First-principles data

Task: estimate the r2SCANh result for NaAl5Ti2O12 (Pbam).
Answer: calculated VBM–CBM gap 4.21 eV

Q: What does r2SCAN meta-GGA give for Sr2GdIrO6 (C2/m)?
A: The calculated VBM–CBM gap is 0.00 eV.

Task: estimate the HSE06 hybrid DFT result for CdSnO3 (Pnma).
Answer: calculated VBM–CBM gap 2.57 eV
Measurements on it find a band gap of 3.0 eV (powder).

Task: estimate the HSE06 hybrid DFT result for CuGeAsSe (Pca21).
Answer: calculated VBM–CBM gap 0.74 eV

Q: What does HSE06 hybrid DFT give for pyrochlore Ni2Hg2OF6?
A: The calculated VBM–CBM gap is 2.04 eV.

Task: estimate the r2SCAN meta-GGA result for TaHfC2 (I4_1/amd).
Answer: calculated VBM–CBM gap 0.00 eV

Task: estimate the QSGW result for TiTl2O3 (Pnma).
Answer: calculated VBM–CBM gap 4.28 eV

Q: What does HSE06 hybrid DFT give for CdAg2GeTe3S (Cm)?
A: The calculated VBM–CBM gap is 0.77 eV.

Task: estimate the evGW0 result for ZnYCsTe3 (Cmcm).
Answer: calculated VBM–CBM gap 2.95 eV

Q: What does r2SCAN+rVV10 give for PdCaF4 (I4/mcm)?
A: The calculated VBM–CBM gap is 1.48 eV.

Q: What does DD-r2SCANH with spin-orbit coupling give for NaScTe2 (R-3m)?
A: The calculated VBM–CBM gap is 1.36 eV.
When NaScTe2 (R-3m) is measured, the band gap is 1.2 eV (powder, optical absorption).

Q: What does r2SCAN meta-GGA give for Hg2Li (I4/mmm)?
A: The calculated VBM–CBM gap is 0.00 eV.

Q: What does HSE06 hybrid DFT give for tetragonal SnSrO3?
A: The calculated VBM–CBM gap is 3.54 eV.
As measured, SnSrO3 (orthorhombic perovskite, Pnma) has a band gap of 4.27 eV (indirect).

Q: What does HSE06 hybrid DFT give for Ag6TeO8 (R-3)?
A: The calculated VBM–CBM gap is 0.67 eV.

Q: What does HSE06 hybrid DFT give for AlLiAs2O7 (C2)?
A: The calculated VBM–CBM gap is 5.63 eV.

Task: estimate the DD-RSH-CAM with spin-orbit coupling result for wurtzite-stannite ZnCu2SiS4.
Answer: calculated VBM–CBM gap 3.30 eV
In experiments on it, the band gap is 3.04 eV (orthorhombic, wurtzite-derived).

Q: What does HSE06 hybrid DFT give for NaBC (P63/mmc)?
A: The calculated VBM–CBM gap is 1.69 eV.

Q: What does HSE06 hybrid DFT give for BaBePO4F (Cc)?
A: The calculated VBM–CBM gap is 8.12 eV.

Task: estimate the G0W0 with spin-orbit coupling result for Ba2La3Ti3NbO15 (P3c1).
Answer: calculated VBM–CBM gap 4.92 eV

Q: What does HSE06 hybrid DFT give for Cr3ScMg2S8 (R-3m)?
A: The calculated VBM–CBM gap is 2.64 eV.

Task: estimate the HSE06 hybrid DFT result for AlYCO (R-3m).
Answer: calculated VBM–CBM gap 1.27 eV

Task: estimate the r2SCAN+rVV10 result for SnSb4Se5S2 (P-3m1).
Answer: calculated VBM–CBM gap 0.11 eV

Task: estimate the HSE06 hybrid DFT result for CdAg4Ge2S7 (Cc).
Answer: calculated VBM–CBM gap 1.89 eV

Q: What does r2SCAN+rVV10 give for Bi2SnBa2 (Immm)?
A: The calculated VBM–CBM gap is 0.00 eV.

Q: What does HSE06 hybrid DFT give for HgCu2SiSe3S (Cm)?
A: The calculated VBM–CBM gap is 1.10 eV.

Q: What does DD-r2SCANH with spin-orbit coupling give for CaTiGe2O6 (P21/c)?
A: The calculated VBM–CBM gap is 4.22 eV.

Task: estimate the HSE06 hybrid DFT result for BeCu2SiTe4 (I-4).
Answer: calculated VBM–CBM gap 1.36 eV

Task: estimate the r2SCAN+D3 result for α-GeS.
Answer: calculated VBM–CBM gap 1.34 eV
In the lab, it shows a band gap of 1.69 eV (orthorhombic layered, 80 K, optical absorption).

Task: estimate the r2SCAN+rVV10 result for PdNa2H2 (I4/mmm).
Answer: calculated VBM–CBM gap 0.00 eV

Q: What does HSE06 hybrid DFT give for PdSeS (P2_12_12_1)?
A: The calculated VBM–CBM gap is 0.81 eV.
As measured, PdSeS (alloy, Pbca) has a band gap of 0.65 eV.

Task: estimate the r2SCAN+U result for Fe2Se3O12 (P2_1/c).
Answer: calculated VBM–CBM gap 2.72 eV

Task: estimate the HSE06 hybrid DFT result for Bi2Al4O9 (Pbam).
Answer: calculated VBM–CBM gap 4.19 eV